Calculated properties

Within PBEsol, Li-site Zn (ZnLi) in LiC6 (space group Cmmm, orthorhombic) (on 1 of 4 sublattice sites) is found to have a lattice constant a of 4.286 Å, a lattice constant b of 7.434 Å, a lattice constant c of 4.360 Å, a mean distance from the doped site to its 12 nearest neighbours of 2.746 Å and a change in volume per atom of 17.92 %.

Cs2YAgF6 (space group Fm-3m) was studied in r2SCAN, where its lattice constant a equals 9.222 Å.

Within PBEsol, N-site B (BN) (next to 3 Hf and 3 Zr) in Hf2Zr2TiN5 (space group R-3m, rhombohedral) (6.67% B doping) is found to have a lattice constant a of 3.176 Å, a lattice constant c of 38.77 Å, a mean distance from the doped site to its 6 nearest neighbours of 2.282 Å and a change in volume per atom of 1.289 %.

Ta-site W (WTa) in TaNbC2 (space group R-3m, rhombohedral) (on 1 of 8 sublattice sites) was studied in r2SCAN, where its lattice constant a equals 3.159 Å, its lattice constant c equals 30.95 Å, its mean distance from the doped site to its 6 nearest neighbours equals 2.221 Å and its change in volume per atom equals -0.468 %.

Sn2S3Se (space group Cm) was studied in PBE+D3(BJ), where its lattice constant a equals 13.37 Å, its lattice constant b equals 3.706 Å, its lattice constant c equals 6.411 Å, its density equals 4.910 g/cm³, its mean distance to the nearest neighbour equals 2.602 Å and its β of the conventional cell equals 118.5 °.

Within PBE, N-site Si (SiN) (next to 3 In and 3 Sc) in Sc2InN3 (space group P-3m1, trigonal) (on 1 of 12 sublattice sites) is found to have a lattice constant a of 3.306 Å, a lattice constant c of 8.139 Å, a mean distance from the doped site to its 6 nearest neighbours of 2.502 Å and a change in volume per atom of 6.674 %.

Cu3Au-type Pd3Sn was studied in PBE, where its lattice constant a equals 4.038 Å, its density equals 11.04 g/cm³, its mean distance to the nearest neighbour equals 2.855 Å and its shortest distance between two atoms equals 2.855 Å. Experiment gives it a = 3.976 Å (single crystal, powder X-ray diffraction).

Within PBE, rhombohedral Sb is found to have a lattice constant a of 4.375 Å and a lattice constant c of 11.54 Å. In the lab, it shows a = 4.307, c = 11.273 Å (rhombohedral, hexagonal axes).

Within PBE+D3(BJ), HfSnS2Se2 (space group Pm, monoclinic) is found to have a lattice constant a of 5.973 Å, a lattice constant b of 3.675 Å and a lattice constant c of 6.534 Å.

Within PBEsol, MgZn2O3 (space group Cm, monoclinic) is found to have a lattice constant a of 16.74 Å, a lattice constant b of 3.235 Å, a lattice constant c of 5.565 Å, a density of 4.743 g/cm³, a mean distance to the nearest neighbour of 1.969 Å and a β of the conventional cell of 109.3 °.

Ga4AlAs5 (space group Cm, monoclinic) was studied in r2SCAN, where its lattice constant a equals 6.945 Å, its lattice constant b equals 4.009 Å, its lattice constant c equals 16.52 Å, its density equals 4.961 g/cm³, its mean distance to the nearest neighbour equals 2.453 Å and its β of the conventional cell equals 98.06 °.

Within LDA, Hg-site Au (AuHg) (next to 3 S and 1 Te) in Hg2STe (space group R3m, rhombohedral) (on 1 of 14 sublattice sites) is found to have a lattice constant a of 4.289 Å, a lattice constant c of 21.49 Å, a mean distance from the doped site to its 4 nearest neighbours of 2.529 Å and a change in volume per atom of -1.875 %.

Within PBEsol, Mg5Zn2O7 (space group C2/m, monoclinic) is found to have a lattice constant a of 9.461 Å, a lattice constant b of 4.226 Å, a lattice constant c of 6.687 Å, a density of 4.570 g/cm³, a mean distance to the nearest neighbour of 2.099 Å and a β of the conventional cell of 98.04 °.

Within rVV10, FeNiI4 (space group P2_1/m, monoclinic) is found to have a lattice constant a of 8.125 Å, a lattice constant b of 3.997 Å, a lattice constant c of 11.39 Å, a density of 5.585 g/cm³, a mean distance to the nearest neighbour of 2.788 Å and a β of the conventional cell of 90.66 °.

Within PBEsol, TaVWSi6 (space group I4mm, tetragonal) is found to have a lattice constant a of 3.191 Å, a lattice constant c of 23.76 Å, a density of 8.020 g/cm³, a mean distance to the nearest neighbour of 2.565 Å and a shortest distance between two atoms of 2.484 Å.

K substituting for Ba in BaPd2As2 (space group P4/mmm) (16.7% K) was studied in r2SCAN, where its lattice constant a equals 4.371 Å, its lattice constant c equals 5.793 Å, its mean distance from the doped site to its 16 nearest neighbours equals 3.550 Å and its change in volume per atom equals -0.550 %.

InGaPSb (space group P3m1) was studied in PBEsol, where its lattice constant a equals 4.200 Å and its lattice constant c equals 7.065 Å.

Se-site Sb (SbSe) in NbSeTe (space group P-3m1, trigonal) (on 1 of 8 sublattice sites) was studied in PBE+D3(BJ), where its lattice constant a equals 3.560 Å, its lattice constant c equals 12.88 Å, its mean distance from the doped site to its 3 nearest neighbours equals 2.783 Å and its change in volume per atom equals 0.756 %.

ScGe2SbSe5 (space group P3m1, trigonal) was studied in rev-vdW-DF2, where its lattice constant a equals 3.961 Å, its lattice constant c equals 15.98 Å, its density equals 5.405 g/cm³, its mean distance to the nearest neighbour equals 2.744 Å and its mean spacing of the layers equals 15.98 Å.

ZnTe (space group F-43m, cubic) was studied in PBE, where its lattice constant a equals 6.181 Å, its density equals 5.429 g/cm³, its mean distance to the nearest neighbour equals 2.676 Å and its mean distance from Te to its 4 nearest neighbours equals 2.676 Å. In experiments on ZnTe (F-43m), a = 6.1 Å (300 K) and the density is 5.6 g/cm³.

Within PBEsol, Sn3Ge3Si4 (space group Cm) is found to have a lattice constant a of 7.149 Å, a lattice constant b of 4.128 Å and a lattice constant c of 17.07 Å.

V substituting for Mo (next to 4 S and 2 Se) in Mo4S4SeTe3 (space group Cm) (1 in 8) was studied in PBE+D3(BJ), where its lattice constant a equals 26.12 Å, its lattice constant b equals 3.283 Å, its lattice constant c equals 5.697 Å, its mean distance from the doped site to its 6 nearest neighbours equals 2.410 Å and its change in volume per atom equals -1.168 %.

L10 IrV (space group P4/mmm, tetragonal) was studied in PBEsol, where its lattice constant a equals 2.720 Å, its lattice constant c equals 3.639 Å, its density equals 14.99 g/cm³, its mean distance to the nearest neighbour equals 2.648 Å and its shortest distance between two atoms equals 2.648 Å. Measurements on it find a = 2.74, c = 3.68 Å (tetragonally distorted CsCl type).

InAl4As4Sb (space group Imm2) was studied in LDA, where its lattice constant a equals 4.114 Å, its lattice constant b equals 4.114 Å and its lattice constant c equals 29.09 Å.